[AM05] rutile ZnF2 [P42/mnm], at 6 GPa: volume per atom = 11.2 Å3/atom [observed: ZnF2 (P42/mnm) at ambient pressure: volume = 11.55 Å³/atom (diffraction)]
[PBEsol+D3(BJ)] Na3As-type Na3P: volume per atom = 21.5 Å3/atom [observed: volume = 23.32 Å³/atom (165 K, diffraction)]
[DFT (PBEsol)] KYS2 [R-3m, No. 166]: average electron effective mass = 0.54 m₀
[DFT (LDA)] CoCuAl2 [Fm-3m, No. 225]: elastic stiffness constant C44 = 126.3 GPa, ν (Hill average) = 0.316, longitudinal acoustic velocity (polycrystalline average) = 6.590 km/s, vt (polycrystal) = 3.417 km/s, elastic Debye temperature θD = 502.3 K